DFT results

Q: What does r2SCAN+D3(BJ) give for Cd10SSe9 [P1]?
A: The calculated largest spacing between adjacent energy levels near the Fermi level is 1.109 eV and the calculated ε(lowest unoccupied) − ε(highest occupied) is 1.109 eV.

Q: What does PET-OMat-S (machine-learned potential) give for Sn4S5Te3 [R3m]?
A: The bulk modulus B0 is 34 GPa.

Task: estimate the PBEsol result for the (100) surface of Ag₂Ti₂SiGe [Pmn2₁] (7.6 Å film).
Answer: surface energy 1.78 J/m2

Task: estimate the PBE result for S_Bi in YLuAsBi [R3m] (25% S).
Answer: density of states N(E) averaged over approximately EF ± 0.4 eV 0.225 states/eV per atom

Q: What does r2SCAN+D3(BJ) give for In₅GaTe₃Se₃ [Cm]?
A: The calculated band gap is 0.76 eV.

Q: What does r²SCAN give for the (11-20) surface of NaCuAs [P63/mmc] (4.1 Å film)?
A: The calculated band gap is 0.00 eV.

Task: estimate the HSE06@PBE result for the (101̄1) surface of corundum-type gallia (4.1 Å film).
Answer: ionization potential 8.42 eV

Q: What does PBEsol give for Y₂ScGaN₄ [C2/m]?
A: The formation energy is -1.38 eV atom⁻¹.

Task: estimate the HSE06 result for the (010) surface of CdHgZnTe₃ [Imm2] (9.0 Å film).
Answer: calculated lowest direct bandgap 1.910 eV

Q: What does MACE-MPA-0 (machine-learned potential) give for Ga_Cd in cadmium diarsenide [I4₁22] (1 in 8)?
A: The substitutional energy is 0.18 eV.

Q: What does PBEsol give for ScVNO [R3m] (remark: doubtful)?
A: The density of states N(E) averaged over approximately EF ± 0.2 eV is 0.584 states/eV per atom and the mean carrier speed at the Fermi energy is 3.324 10⁵ m/s.

Q: What does PET-OMat-S (machine-learned potential) give for Li₆VBr₄Cl₄ [I4/mmm]?
A: The Voigt–Reuss–Hill shear modulus is 15.54 GPa, the Hill-averaged Young's modulus is 38.32 GPa, the highest zone-center phonon frequency of the computed cell is 395.8 cm⁻¹, the Hill-averaged Poisson ratio is 0.233, the speed of sound (longitudinal, polycrystalline) is 3.859 km s⁻¹ and the vt (polycrystal) is 2.277 km s⁻¹.

Task: estimate the PBE result for the (001) surface of tantalum disilicide [I4/mmm] (8.2 Å film) (remark: doubtful: it includes the strain energy of another functional's geometry).
Answer: surface energy 1.98 J/m2

Q: What does PBE give for the (11-20) surface of TaMoCN [P-6m2] (9.0 Å film) (remark: doubtful: it includes the strain energy of another functional's geometry)?
A: The surface energy is 1.22 J/m2.

Q: What does LDA give for In substituting for Ge in α-GeTe [R3m] (under -1.5% of biaxial strain in the (0001) plane, 1 in 16) (remark: doubtful: it includes the strain energy of another functional's geometry)?
A: The substitutional energy is -0.15 eV.

Task: estimate the PBEsol result for PdNiSi₂ [P2₁].
Answer: cell parameter a 4.482 Å, b 4.862 Å, unit-cell parameter c 4.640 Å, ρ_calc 7.275 g cm⁻³, mean distance to the closest neighbouring atom 2.402 Å and lattice parameter β (conventional cell) 92.38 degrees

Task: estimate the PBE result for the (112̄0) surface of Al₄P₂S₃ [P6̄m2] (7.5 Å film).
Answer: mean distance to the closest neighbouring atom 2.291 Å, vertical distance between the film's topmost and bottommost nuclei 8.705 Å and shortest interatomic distance d_min 2.257 Å

Q: What does PBE give for Ag3Sb [Pmmn]?
A: The cell parameter a is 4.901 Å, the b is 6.033 Å and the unit-cell parameter c is 5.386 Å.
Experimentally, it has a = 4.85, b = 5.99, c = 5.24 Å (diffraction, on the paper's own axes).

Q: What does PBE give for InAlO₃ [R32]?
A: The one-third of the trace of the high-frequency dielectric tensor is 4.165, the zero-frequency electronic refractive index (directional average) is 2.041 and the ne − no is -0.077.

Task: estimate the LDA result for MnBi₂S₂Te₂ [R3m].
Answer: calculated band gap 0.62 eV

Q: What does r2SCAN+D3(BJ) give for a sheet of stannic oxide [P6₃mc] (5 layers)?
A: The cleavage energy Ecl is 0.42 J/m2.

Q: What does r2SCAN+SOC give for Al_Ge (site 2 of 2) in Ge₂CSi₇ [P1] (1 in 8) (remark: doubtful: it includes the strain energy of another functional's geometry)?
A: The substitutional energy is 0.82 eV.

Task: estimate the MACE-MPA-0 (machine-learned potential) result for C_B in anti-NiAs-type rhodium monoboride (1 in 16).
Answer: substitutional energy 2.26 eV

Task: estimate the PET-OMAD-S (machine-learned potential) result for Sn3Se2Te [Immm].
Answer: formation energy -0.38 eV atom⁻¹

Q: What does r2SCAN+rVV10 give for hexagonal close-packed nickel?
A: The magnetization M is 0.68 μB/atom.
As measured, Ni (Fm-3m) has a saturation moment per atom of 0.616 μB (near 0 K).

Q: What does AM05 give for CsBe₂BO₃F₂ [R32]?
A: The calculated largest spacing between adjacent energy levels near the Fermi level is 6.251 eV and the calculated ε(lowest unoccupied) − ε(highest occupied) is 6.251 eV.
As measured, it has an optical gap of 8.23 eV (UV absorption edge).

Q: What does PBEsol give for V_Ga⁰ in lithium gallium sulfide [P3m1] (36-atom cell) (remark: doubtful: the moment doesn't fit the electron count, so bands are partly filled on this k-mesh)?
A: The net spin magnetic moment per cell is 1.5 μB and the largest atomic spin magnetic moment is 0.590 μB.

Q: What does r²SCAN give for Pbᵢ⁰ in Pb₇S₂Te₅ [C2/m] (42-atom cell, from the pure elements) (remark: doubtful: it includes the strain energy of another functional's geometry)?
A: The defect formation enthalpy ΔHf is 3.02 eV.

Q: What does AM05 give for ZrSSe [Imma]?
A: The calculated ε(lowest unoccupied) − ε(highest occupied) is 0.026 eV.

Q: What does PBE+D3 give for the (101̄0) surface of ZnAl₂ [P3̄m1] (9.7 Å film) (remark: doubtful: it includes the strain energy of another functional's geometry)?
A: The surface energy is 1.21 J/m2.

Task: estimate the AM05 result for Zn₂SO [P4̄m2].
Answer: elastic Debye temperature θD 367.8 K

Q: What does r²SCAN give for V_Pt⁰ in face-centered cubic platinum (27-atom cell)?
A: The density of states N(E) averaged over approximately EF ± 0.4 eV is 1.392 states/eV per atom.